* WZnGa$_{2}$ [#119]: optB88-vdW ΔH$_{f}$ 0.10 eV atom⁻¹
* copper selenophosphate [#31]: r2SCAN atomic volume 20.4 Å3/atom [experiment: volume = 20.45 Å³/atom (diffraction)]
* rubidium oxide [#62]: PBEsol bulk modulus B$_{0}$ 21 GPa
* Ti$_{2}$ZnGa [#123]: LDA density of states within about 0.2 eV of the Fermi energy 0.936 states/eV per atom, Fermi-surface average of v$_{F}$ 2.511 10⁵ m/s